Computed values

When FeMgC<sub>2</sub>O<sub>6</sub> (space group R-3) is calculated with r2SCAN meta-GGA, the largest on-site spin moment is 3.678 Bohr magnetons. We ran PBEsol+SOC on hexagonal triuranium octoxide (initialized in the P-62m phase) (remark: doubtful) and found that its largest on-site spin moment is 0.442 Bohr magnetons, its maximum absolute local orbital moment is 0.617 Bohr magnetons and its total-energy difference E − E_Cmmm is -0.88 meV/atom. We ran DFT-LDA on Al<sub>5</sub>CoTi<sub>2</sub> (space group P4/mmm) (remark: doubtful: the smearing may have much effect on the result) and found that its largest on-site spin moment is 0.000 Bohr magnetons. When Mn<sub>2</sub>GeSe<sub>4</sub> (space group I-42m) (uniaxial strain ∥ [001]: -1.6%) is calculated with DFT (PBEsol), the largest on-site spin moment is 3.891 Bohr magnetons, the magnetocrystalline anisotropy energy (positive for an easy axis) is -0.102 meV/atom, the volumetric magnetocrystalline anisotropy K<sub>mc</sub> (positive for easy axis, negative for easy plane) is -0.683 MJ/m³, the orbital moment m<sub>orb</sub> of the most strongly magnetic element is 0.017 Bohr magnetons and the E(ε) − E(0) is 0.358 meV/atom. We ran r2SCAN meta-GGA on CsScMnCl6 (space group P312) and found that its largest on-site spin moment is 4.528 Bohr magnetons. When americium dioxide (space group P4<sub>2</sub>/mnm) is calculated with WC, the largest on-site spin moment is 4.943 Bohr magnetons. When CrGeF4 (space group C2/c) is calculated with DFT (PBEsol) (remark: not the ground state), the largest on-site spin moment is 3.200 Bohr magnetons. We ran HSE12s on Ti<sub>2</sub>SrEuO<sub>6</sub> (space group I-42m) (at 2 GPa) and found that its largest on-site spin moment is 6.714 Bohr magnetons. We ran HSE06 hybrid DFT on Rh<sub>2</sub>MnSeO<sub>8</sub> (space group P2/m) (lattice parameters set to MnRh<sub>2</sub>TeO<sub>8</sub> values) and found that its largest on-site spin moment is 3.017 Bohr magnetons. When MnK<sub>2</sub>GeF<sub>6</sub> (space group R-3) is calculated with mBJ, the largest on-site spin moment is 4.624 Bohr magnetons. When C14H24N2NiO15P4 (space group C2/c) (at 1 GPa) is calculated with r²SCAN+rVV10, the largest on-site spin moment is 1.681 Bohr magnetons. When FeTlCl<sub>6</sub> (space group R-3) (spin spiral with a rotation angle of 120°) is calculated with BLYP, the largest on-site spin moment is 3.707 Bohr magnetons and the total energy with respect to the ferromagnetically initialised state is -20.33 meV per Fe atom. When V<sub>4</sub>Co<sub>3</sub>CaO<sub>12</sub> (space group Im-3) is calculated with r2SCAN meta-GGA, the largest on-site spin moment is 2.493 Bohr magnetons. In experiments on unstrained NaNiO2 (monoclinic Jahn-Teller distorted layered structure, C2/m), the ordered moment is 1 μB (powder, for Ni, neutron diffraction). We ran r²SCAN+rVV10 on O'3-NaNiO2 (space group C2/m) (-1.5% biaxial strain in the (001) plane) and found that its largest on-site spin moment is 0.836 Bohr magnetons. When Gd<sub>2</sub>CN<sub>2</sub>O<sub>2</sub> (space group P-3m1) (-0.8% equibiaxial strain in (0001)) is calculated with HSE06 hybrid DFT, the largest on-site spin moment is 6.844 Bohr magnetons. We ran r2SCAN meta-GGA on Bi<sub>2</sub>FeBa<sub>7</sub>O<sub>2</sub> (space group I4/mmm) and found that its largest on-site spin moment is 3.232 Bohr magnetons.